DFT results

As measured, La2O5Ti (Pnma) has a = 10.97, b = 3.93, c = 11.37 Å (diffraction, on the paper's own axes). As measured, unstrained La2O5Ti (Pnma) has a density of 5500 kg/m³, or 5.5 g/cm³. Calculations on orthorhombic La2O5Ti (biaxial ε_∥ = +1%, (001) plane) with PBEsol yield a lattice constant a of 11.07 Å, a lattice constant b of 3.941 Å, a lattice constant c of 11.21 Å, a density of 5.509 g/cm³, a mean distance to the nearest neighbour of 2.061 Å and a shortest distance from La to its first shell of neighbours of 2.354 Å.